BeZn2Se3 [Immm, no. 71]; MACE-MPA-0 (machine-learned potential) (remark: without LO-TO splitting); maximum zone-center phonon frequency (no LO-TO splitting) 245 1/cm [experimental value: BeZn2Se3 (alloy, F-43m): highest zone-centre phonon 466 cm⁻¹ (Raman backscattering)]
Nd2S2Te [P-3m1]; SevenNet-0 (machine-learned potential) (remark: without LO-TO splitting); maximum zone-center phonon frequency (no LO-TO splitting) 221 1/cm
GeSSe [P3m1]; PET-MAD-S 1.6+D3(BJ) (machine-learned potential) (remark: without LO-TO splitting); maximum zone-center phonon frequency (no LO-TO splitting) 364 1/cm
AuNi3 [R-3m, no. 166]; PET-OMat-S (machine-learned potential) (remark: without LO-TO splitting); maximum zone-center phonon frequency (no LO-TO splitting) 273 1/cm
CoPtPd2Si4 [Pm]; PET-OMat-S (machine-learned potential) (remark: without LO-TO splitting); maximum zone-center phonon frequency (no LO-TO splitting) 415 1/cm
BaCdBiF [P4/nmm, no. 129], ε_[001] = +1%, uniaxial; PET-MAD-S 1.6 (machine-learned potential) (remark: without LO-TO splitting); maximum zone-center phonon frequency (no LO-TO splitting) 214 1/cm
NaMgBO3 [C2/c, no. 15], ε_[100] = -0.5%, uniaxial; DFT-PBE (remark: without LO-TO splitting); maximum zone-center phonon frequency (no LO-TO splitting) 1224 1/cm
NaNbS2 [P63/mmc, no. 194]; rVV10 (remark: without LO-TO splitting); maximum zone-center phonon frequency (no LO-TO splitting) 395 1/cm
NaAgO [F-43m, no. 216], (001) plane strained biaxially by +1%; DFT-PBEsol (remark: without LO-TO splitting); maximum zone-center phonon frequency (no LO-TO splitting) 244 1/cm
ordered In2S2.5Se0.5 [C2, no. 5], ε_[100] = +1%, uniaxial; DFT (LDA) (remark: without LO-TO splitting); maximum zone-center phonon frequency (no LO-TO splitting) 335 1/cm
ZnSiN2 [P3m1, no. 156]; PET-OMAD-S (machine-learned potential) (remark: without LO-TO splitting); maximum zone-center phonon frequency (no LO-TO splitting) 1004 1/cm
Cd2ZnI6 [P-3m1, no. 164]; PET-OMAD-S+D3(BJ) (machine-learned potential) (remark: without LO-TO splitting); maximum zone-center phonon frequency (no LO-TO splitting) 169 1/cm
ordered Si0.5Ge0.5 [P63/mmc, no. 194]; DFT (r2SCAN) (remark: without LO-TO splitting); maximum zone-center phonon frequency (no LO-TO splitting) 266 1/cm [experimental value: Si0.5Ge0.5 (diamond-type random alloy, Fd-3m): highest zone-centre phonon 490 cm⁻¹ (film, 300 K, Raman scattering)]
MoAl [Cmmm, no. 65]; DFT-PBEsol (remark: without LO-TO splitting); maximum zone-center phonon frequency (no LO-TO splitting) 364 1/cm
SnC [Fm-3m]; SevenNet-l3i5 (machine-learned potential) (remark: without LO-TO splitting); maximum zone-center phonon frequency (no LO-TO splitting) 327 1/cm
PdBi [P63/mmc, no. 194]; DFT (r2SCAN) (remark: without LO-TO splitting); maximum zone-center phonon frequency (no LO-TO splitting) 175 1/cm
NaBS2 [R3m, no. 160]; PET-OMAD-S (machine-learned potential) (remark: without LO-TO splitting); maximum zone-center phonon frequency (no LO-TO splitting) 930 1/cm
CuPt-ordered InP0.5As0.5 [R3m, no. 160], (0001) plane strained biaxially by +3%; PET-OMAD-S+D3(BJ) (machine-learned potential) (remark: without LO-TO splitting); maximum zone-center phonon frequency (no LO-TO splitting) 305 1/cm
AlB2-type TaB2 [P6/mmm], +0.75% biaxial strain in the (0001) plane; DFT (LDA) (remark: without LO-TO splitting); maximum zone-center phonon frequency (no LO-TO splitting) 809 1/cm
Zr2TiPdSi4 [Pm, no. 6]; PET-MAD-S 1.6 (machine-learned potential) (remark: without LO-TO splitting); maximum zone-center phonon frequency (no LO-TO splitting) 434 1/cm
CuPt-ordered In0.5Ga0.5P, ε_[0001] = +1%, uniaxial; GFN1-xTB (tight binding) (remark: without LO-TO splitting); maximum zone-center phonon frequency (no LO-TO splitting) 341 1/cm [experimental value: unstrained In0.5Ga0.5P (alloy, F-43m): highest zone-centre phonon 372 cm⁻¹ (infrared transmission)]
orthorhombic tridymite (SiO2) [C2221, no. 20], (001) plane strained biaxially by +2%, remaining dimensions unchanged; PET-OMAD-S (machine-learned potential) (remark: without LO-TO splitting); maximum zone-center phonon frequency (no LO-TO splitting) 1231 1/cm [experimental value: unstrained SiO2 (rutile (stishovite), P42/mnm): highest zone-centre phonon 967 cm⁻¹ (Raman scattering)]
LaYSc8Ga2N12 [C2/m, no. 12]; PET-OMat-S (machine-learned potential) (remark: without LO-TO splitting); maximum zone-center phonon frequency (no LO-TO splitting) 715 1/cm
InAlPSb [R3m, no. 160], (0001) plane strained biaxially by +1%; DFT (r2SCAN) (remark: without LO-TO splitting); maximum zone-center phonon frequency (no LO-TO splitting) 413 1/cm
Ta2S5 [I4/mmm, no. 139]; MACE-MPA-0 (machine-learned potential) (remark: without LO-TO splitting); maximum zone-center phonon frequency (no LO-TO splitting) 501 1/cm
LaLuAl2O6 [P4/nbm]; MACE-MPA-0 (machine-learned potential) (remark: without LO-TO splitting); maximum zone-center phonon frequency (no LO-TO splitting) 800 1/cm
WMoO6 [Pm], +2.4% uniaxial strain along [010]; rVV10 (remark: without LO-TO splitting); maximum zone-center phonon frequency (no LO-TO splitting) 999 1/cm
Li2TaNbO6 [Fm-3m]; MACE-MPA-0 (machine-learned potential) (remark: without LO-TO splitting); maximum zone-center phonon frequency (no LO-TO splitting) 957 1/cm
ordered PbSe0.25S0.75 [Pm-3m, no. 221]; WC (remark: without LO-TO splitting); maximum zone-center phonon frequency (no LO-TO splitting) 113 1/cm
Sc2AlN3 [Immm, no. 71]; MACE-MPA-0 (machine-learned potential) (remark: without LO-TO splitting); maximum zone-center phonon frequency (no LO-TO splitting) 602 1/cm
In2GaAlSe6 [P-6m2, no. 187]; DFT-PBEsol (remark: without LO-TO splitting); maximum zone-center phonon frequency (no LO-TO splitting) 353 1/cm
zinc-blende GaAs [F-43m], -3% uniaxial strain along [001]; RPBE (remark: without LO-TO splitting); maximum zone-center phonon frequency (no LO-TO splitting) 248 1/cm [experimental value: unstrained GaAs (F-43m): highest zone-centre phonon 267.5 cm⁻¹ (zone-centre TO phonon)]